DFT results

HSE run on ZnLaRu2Ge2 (space group P4mm) finished: calculated band gap = 0.00 eV
evGW@r2SCAN run on orthorhombic In3GaP2As2 (space group #38), shear strain of +3.38% between the [100] and [010] directions finished: calculated band gap = 0.81 eV
HSE run on rhombohedral SnHg3ZnTe5 (space group #160) finished: calculated band gap = 0.63 eV
r2SCAN0 run on ZnSiN2 (space group P3m1) finished: calculated band gap = 3.06 eV
r²SCAN run on anatase TiO2, shear strain of +4.5% between the [001] and [100] directions finished: calculated band gap = 2.53 eV; vs experiment: unstrained TiO2 (anatase, I41/amd): band gap 3.2 eV
GGA-PBEsol run on trigonal Ga2AlAsSb2 (space group #156), +0.75% uniaxial deformation along [0001] finished: calculated band gap = 0.00 eV
HSE run on orthorhombic Cu2ZnSnS2Te2 (space group #42) finished: calculated band gap = 0.53 eV
HSE run on rhombohedral Pb4CdSTe4 (space group #166), at 2 GPa finished: calculated band gap = 0.77 eV
HSE run on InBiTa2O8 (space group P-1), +1.6% biaxial strain in the (001) plane, other dimensions held finished: calculated band gap = 4.39 eV
PBEsol+DMFT run on orthorhombic VWP2 (space group #44) finished: calculated band gap = 0.00 eV
HSE run on hexagonal Sc3Cu2Zn3 (space group #189), cell parameters taken from Sc3Pd2Zn3 finished: calculated band gap = 0.00 eV
GGA-PBEsol run on orthorhombic PbSnSeS (space group #25), +3% equibiaxial strain in (100) finished: calculated band gap = 0.00 eV
rev-vdW-DF2 run on rhombohedral SnB2TiO6 (space group #148), +0.8% equibiaxial strain in (11-20) finished: calculated band gap = 1.98 eV
HSE run on tetragonal ZnScSe2 (space group #123) finished: calculated band gap = 0.00 eV
sX-LDA run on GeSbSe3 (space group R-3), -0.5% uniaxial strain along [1-100] finished: calculated band gap = 0.38 eV
sX-LDA run on 2H-SnS2, shear strain of +1.5% between the [0001] and [11-20] directions finished: calculated band gap = 1.91 eV; vs experiment: unstrained SnS2 (hexagonal, P-3m1): band gap 2.3 eV
GGA-PBEsol run on Ba2ZnH6 (space group P-3m1), +2.4% biaxial strain in the (0001) plane, other dimensions held finished: calculated band gap = 1.21 eV
optB88-vdW run on trigonal TlHgInCl6 (space group #149) (remark: doubtful: it relaxed to a cell whose proportions differ from the given one's by over 8%) finished: calculated band gap = 2.36 eV
HSE run on orthorhombic WRuPtPd (space group #47) finished: calculated band gap = 0.00 eV
PBE0 run on 2H delafossite YCuO2, -0.8% equibiaxial strain in (10-10) finished: calculated band gap = 4.67 eV; vs experiment: unstrained YCuO2 (phase not stated): optical gap 3.5 eV
r²SCAN run on tetragonal Pt2AlGa (space group #123) finished: calculated band gap = 0.00 eV
HISS run on rhombohedral Ga3NO3 (space group #166), cell parameters taken from Al3NO3 finished: calculated band gap = 5.34 eV
HSE run on tetragonal LiO (space group #136), at 12 GPa finished: calculated band gap = 5.63 eV; vs experiment: LiO (P63/mmc) at ambient pressure: optical gap 3.0 eV (powder, 295 K, UV/Vis diffuse reflectance)
DD-r2SCANH run on cubic Sr6GeO8 (space group #225) finished: calculated band gap = 4.20 eV